Compound; Symmetry; Case; experiment; Functional; Remark; Result
Al3Y3AgCuZn; P-6, No. 174; on the lattice of Mg3Y3AgCuZn; -; PBEsol; -; calculated bandgap energy 0.00 eV
ZrNi2Ge; P6_3/mmc, No. 194; -; -; SevenNet-0 (machine-learned potential); -; lowest optical-branch frequency at the BZ center (negative for an imaginary mode) 79.66 cm⁻¹
IrTeF; P3m1, No. 156; -; -; HSE06+D3; -; "C33 33.97 GPa; C44 15.83 GPa; VRH Poisson's ratio 0.270"
MgTaPt2; Fm-3m; -; -; PBEsol; without LO-TO splitting; highest optical phonon frequency at Γ 288 cm⁻¹
laurite (RuS2); -; -; volume 14.72 Å³/atom (diffraction); rev-vdW-DF2; -; average volume per atom 14.9 Å³/atom
C2H3As; Cmc2_1, No. 36; -; -; LDA; doubtful: it relaxed to a cell whose proportions differ from the given one's by over 8%; average volume per atom 11.6 Å³/atom
CoGa2Al6; P-62m, No. 189; -; -; HSE03+SOC; -; calculated bandgap energy 0.00 eV
Fe2Co2In; R-3m; -; -; r2SCAN; -; "polycrystalline longitudinal sound velocity 5.338 km s⁻¹; aggregate shear-wave velocity VS 2.885 km s⁻¹; elastic-constant Debye temperature TD 406.7 K"
ScP; P-6m2, No. 187; -; ScP (Fm-3m): formation enthalpy -343 kJ/mol (298 K, Knudsen effusion at 1767-2209 K); PBEsol; -; ΔEf -1.24 eV per atom
Ni3B2; P4/mbm, No. 127; at 6 GPa; -; PBEsol; -; average volume per atom 8.1 Å³/atom
Cr5Se4; I4/m, No. 87; -; -; PBEsol+DMFT; -; "largest screened d-shell local moment in the paramagnetic phase 0.473 μ_B; instantaneous d-shell moment (maximum over sites) 1.951 μ_B"
La2Pt3Cd3; Amm2, No. 38; -; -; MACE-MPA-0 (machine-learned potential); -; lowest optical-branch frequency at the BZ center (negative for an imaginary mode) 49.80 cm⁻¹
Zr2PtNiSi4; Cmc2_1, No. 36; +2.25% biaxial strain in the (001) plane, other dimensions held; -; r2SCAN; -; "mean NN distance 2.509 Å; shortest Si nearest-neighbour distance 2.394 Å; maximum first-shell bond length around silicon 3.094 Å"
Ge6SiC; P3m1; -3.6% biaxial strain in the (0001) plane; -; PBEsol; -; "density of states within about 0.2 eV of the Fermi energy 0.107 states/eV per atom; ΔE vs. the undeformed cell 32.00 meV per atom; average in-plane stress (σxx + σyy)/2 (tensile > 0) -7.518 GPa"
Au5In2Sn2; P-3m1; at 0.5 GPa; -; PBEsol; -; average volume per atom 21.2 Å³/atom
Mg3N2; P63/mmc; -; -; PET-OMAD-S (machine-learned potential); -; "Voigt–Reuss–Hill shear modulus 73.20 GPa; isotropic Young's modulus in the Voigt–Reuss–Hill (VRH) scheme 180.2 GPa; C11 210.5 GPa; C12 92.16 GPa; C13 48.67 GPa; C33 209.0 GPa"
Ti4RhCo3; P4/mmm, No. 123; on the lattice of Sc4RhCo3; -; WC; -; "density of states within about 0.2 eV of the Fermi energy 1.118 states/eV per atom; spin polarization around the Fermi energy 37.39 %; largest atomic spin magnetic moment 1.167 μ_B"
Bi2GeN2O2; P-3m1, No. 164; -; -; HSE06; -; average electron effective mass 0.44 m₀
α-Zn3P2; -; -2.4% uniaxial strain along [001]; -; PBEsol; -; "ΔE vs. the undeformed cell 2.314 meV per atom; stress along the uniaxial loading direction (positive for tension) -1.579 GPa"
NiAgSn2; P2_1/m, No. 11; -1.5% uniaxial strain along [010]; -; PBEsol; -; average volume per atom 18.6 Å³/atom
ScRu2Co; P4/mmm, No. 123; -; -; PBEsol+DMFT; -; "largest screened d-shell local moment in the paramagnetic phase 0.539 μ_B; instantaneous d-shell moment (maximum over sites) 1.544 μ_B; quasiparticle mass renormalization 1.509"
Na5CuN2; I4/mmm; +0.5% uniaxial strain along [001]; -; r2SCAN; -; average volume per atom 23.1 Å³/atom
UNiP2; P4/nmm; +0.5% biaxial strain in the (001) plane; -; LDA; -; net magnetic moment μ 0.24 μB/atom
Pb3Sn2HgSe6; C2/m, No. 12; -; -; PET-MAD-S 1.6 (machine-learned potential); -; average volume per atom 27.9 Å³/atom